Computed values

## monoclinic GaInS₃ in Cm, #8, Ti substitutional on Ga, with 16.7% titanium
PBE results
unit-cell edge length a: 13.03 Å
unit-cell edge length b: 3.879 Å
lattice parameter c: 5.607 Å
avg. dopant–NN distance (4 neighbors): 2.349 Å
relative change in volume per atom: 1.220 %

## monoclinic ReW₂S₆ in Cm, #8, 2D slab, number of layers: 1
PBE+D3(BJ) results
energy of cleavage: 0.60 J m-2

## (110)-oriented chalcopyrite BeSiAs₂ surface, thickness t = 3.8 Å
HSE06@PBE results
EA: 4.02 eV

## trigonal TiHf₃S₅Se₃ in P3m1, #156, Nb substitutional on Ti, 1/4 substitution
r2SCAN+rVV10 results
calculated electronic gap between occupied and empty levels: 0.000 eV

## trigonal MoCrCN in P3m1, #156
PBE results
remark: doubtful
bulk modulus: 339 GPa

## trigonal PtSnS₄ in P-3m1, #164, Sb substitutional on S (next to 3 Pt), 1/16 substitution
r2SCAN+D3(BJ) results
energy of substitution: 1.03 eV

## Sn2GeSeTe2 in P3m1, (11-20) surface, 6.4 Å film
PBEsol results
surface energy γ: 0.42 J m-2

## CaZrS3 in Pnma, (010) surface, 5.5 Å film
LDA results
valence band maximum below the vacuum level: 6.25 eV

## monoclinic molybdenum diarsenide in C2/m, #12, Ta substitutional on Mo, with 16.7% tantalum
PBEsol results
unit-cell edge length a: 9.094 Å
unit-cell edge length b: 3.303 Å
lattice parameter c: 7.684 Å
avg. dopant–NN distance (11 neighbors): 2.806 Å
relative change in volume per atom: 1.182 %

## tin disulfide, 2D slab
HSE06 results
valence band maximum below the vacuum level: 7.36 eV

## (110)-oriented monoclinic MoTiSi₂ surface in P2₁/m, #11, thickness t = 9.2 Å
PBEsol results
DOS within ~0.2 eV of E_F: 0.635 states/eV per atom

## anti-CdI2-type tantalum hemicarbide
PBEsol results
mean atomic volume: 13.6 Å3/atom
expt.: volume 13.77 Å³/atom (293 K, diffraction)

## trigonal HfCu₂P₂ in P-3m1, #164
RPBE results
DOS within ~0.2 eV of E_F: 0.124 states/eV per atom

## (110)-oriented tetragonal CuMnAl₂ surface in P4/mmm, #123, thickness t = 7.9 Å
WC results
DOS within ~0.2 eV of E_F: 0.569 states/eV per atom
spin polarization around the Fermi energy: -2.08 %
maximum local spin moment: 2.704 μ_B

## monoclinic Cd₇ZnS₂Se₂Te₄ in Pm, #6
PET-OMat-S (machine-learned potential) results
E_form: -0.53 eV atom⁻¹

## cubic rubidium hexaiodostannate
PET-OMAD-S (machine-learned potential) results
E_form: -1.02 eV atom⁻¹